C (No. 227), [110] axis strained by -1.5%, remaining dimensions unchanged; DFT (PBEsol) (remark: without LO-TO splitting); top optical phonon: 1346 cm-1; vs expt.: unstrained C (diamond, Fd-3m): highest zone-centre phonon 1332 cm⁻¹ (single crystal, T2g, Raman)
CSiO4 (No. 216); PBE0; calculated smallest direct gap: 9.018 eV
TaSbO5 (P2/m), +2.4% biaxial strain in the (001) plane; MACE-MPA-0 (machine-learned potential); volume: 14.6 Å³/atom
TiVMoN3 (No. 156), at a pressure of 3 GPa; DFT (PBE); density of states within about 0.2 eV of the Fermi level: 0.527 states/eV per atom
CdCoSeTe (No. 8), keeping the CdMnSeTe lattice; DFT (PBE); calculated band gap: 0.00 eV
PtGe2 (No. 58), (001)-plane biaxial strain: -2%; PET-MAD-S 1.6 (machine-learned potential); energy relative to the unstrained cell: 5.086 meV/atom; mean in-plane stress, positive in tension: -2.001 GPa
SnSiO4 (No. 109); DFT (PBEsol); hole mass (harmonic mean over directions): 1.372 m_e; shear modulus (Hill average): 95.51 GPa; Young's modulus (Hill average): 249.7 GPa; elastic constant C11: 412.1 GPa; elastic constant C12: 11.70 GPa
Ge2SbAuTe5 (P3m1); DFT (LDA); density of states within about 0.2 eV of the Fermi level: 0.586 states/eV per atom
Mg10TlAl (No. 5); PET-MAD-S 1.6 (machine-learned potential); energy of formation: 0.00 eV/atom
Ag2SeBr6 (No. 225); PET-OMAD-S (machine-learned potential) (remark: without LO-TO splitting); top optical phonon: 239 cm-1
Ta2Co (I4/mcm); PET-OMat-S (machine-learned potential); volume: 15.5 Å³/atom; vs expt.: volume 15.49 Å³/atom (diffraction)
MgV2O6 (No. 12); DFT (PBEsol); hole mass (harmonic mean over directions): 3.430 m_e